First-principles data

Within PET-MAD-S 1.6 (machine-learned potential), Ag2TcF6 (P-3m1) is found to have a volume of 12.7 A^3/atom.
Within PET-OMat-S (machine-learned potential), tetragonal Al3CuCo (I4mm) (remark: doubtful: it relaxed to a cell whose proportions differ from the given one's by over 8%) is found to have a volume of 13.3 A^3/atom.
monoclinic BiAuBaS3 (P21/m) was studied in MACE-MPA-0 (machine-learned potential), where its volume equals 26.3 A^3/atom.
orthorhombic Zn2Cu2SSe3 (Cmmm) was studied in PET-MAD-S 1.6 (machine-learned potential), where its volume equals 17.1 A^3/atom.
Within GGA-PBEsol, trigonal TiHf3C2S2 (P3m1) is found to have a volume of 14.0 A^3/atom.
Within PET-OMAD-S+D3(BJ) (machine-learned potential), monoclinic SiSSe (P21/c) (-1% uniaxial strain along [001]) is found to have a volume of 22.5 A^3/atom.
Within PET-OMat-S (machine-learned potential), orthorhombic CoIr2Y2 (Immm) (at 15 GPa) is found to have a volume of 17.7 A^3/atom.
Within GFN1-xTB (tight binding), monoclinic Bi3SbSeTe5 (Pm) (+0.5% biaxial strain in the (001) plane) is found to have a volume of 29.4 A^3/atom.
Within GGA-PBEsol, rhombohedral In3Ra2BaSi3H3 (R3) is found to have a volume of 23.3 A^3/atom.
Within LDA, monoclinic C6H8N2O2 (P21/c) (remark: doubtful: it relaxed to a cell whose proportions differ from the given one's by over 8%) is found to have a volume of 7.8 A^3/atom. In experiments on C6H8N2O2 (P21/c), the volume is 8.64 Å³/atom (173 K, diffraction).
hexagonal CrS (P63/mmc) was studied in r²SCAN (remark: not the ground state), where its volume equals 16.7 A^3/atom. In the lab, it shows a volume of 14.81 Å³/atom (diffraction).
tetragonal HgCaSr4 (P4/mmm) was studied in r2SCAN-L, where its volume equals 44.7 A^3/atom.
NbW5Mo2 (P4/mmm) was studied in PET-OMat-S (machine-learned potential), where its volume equals 16.3 A^3/atom.
Within SevenNet-l3i5 (machine-learned potential), tetragonal TaCrF6 (I4/mmm) (remark: doubtful: it relaxed to a cell whose proportions differ from the given one's by over 8%) is found to have a volume of 19.0 A^3/atom.
Pt4NiCu5 (P4/mmm) (+2% biaxial strain in the (001) plane) was studied in r²SCAN, where its volume equals 13.1 A^3/atom.
Within GGA-PBEsol, rhombohedral Fe4VSc3 (R-3m) is found to have a volume of 13.6 A^3/atom.
V6MnCo (Cmmm) (at 10 GPa) was studied in r²SCAN, where its volume equals 11.7 A^3/atom.
MnNiTe (R3m) was studied in GGA-PBEsol, where its volume equals 17.1 A^3/atom.
Within SevenNet-0 (machine-learned potential), orthorhombic PdMg2O3 (Immm) is found to have a volume of 10.4 A^3/atom.
Within r²SCAN, tetragonal Pd3CuSr2P4 (P-4m2) (-1.5% biaxial strain in the (001) plane) is found to have a volume of 17.7 A^3/atom.
Within CHGNet 0.3.0 (machine-learned potential), Ta2MoO8 (Cmm2) is found to have a volume of 14.3 A^3/atom.
Bi2TeO6 (Cmce) (+1% uniaxial strain along [010]) was studied in r²SCAN, where its volume equals 13.5 A^3/atom.
CO2 (Pa-3) was studied in rev-vdW-DF2, where its volume equals 14.2 A^3/atom. Measurements on it find a volume of 14.82 Å³/atom (150 K, diffraction).
Within GGA-PBEsol, tetragonal CrTi7 (I4/mmm) is found to have a volume of 15.7 A^3/atom.